Computed values

PBE gives a neutral tungsten-on-hafnium antisite (W$_{Hf}$) (3-fold site) in Hf$_{2}$W$_{2}$AlC$_{3}$ [P-3m1, trigonal] (48-atom host supercell) a mean outward relaxation of the nearest neighbours around the defect of -0.060 Å and a largest atomic shift in the host crystal of 0.200 Å.

PBEsol predicts that a neutral germanium self-interstitial (Ge$_{i}$) in PbGe$_{7}$ [P3m1, trigonal] (supercell of 32 atoms, under germanium-rich conditions) (remark: doubtful: it includes the strain energy of another functional's geometry) has a formation energy of 0.61 eV.

PBE predicts that the (0001) surface of Lu [P63/mmc] (10.9 Å film) has a vacuum work function of 3.36 eV. In the lab, Lu (P63/mmc) shows a work function of 3.3 eV (experimental value quoted from Michaelson's 1977 compilation).

PBE gives As substituting for Te in KLiTe [P4/nmm] (under -1% of biaxial strain in the (001) plane, 1 in 8) an a-axis lattice constant of 4.795 Å, a cell parameter along the c axis of 7.777 Å, an average of the 4 shortest interatomic distances from the doping site of 2.728 Å and a ΔV/V (per-atom volumes) of -0.719 %.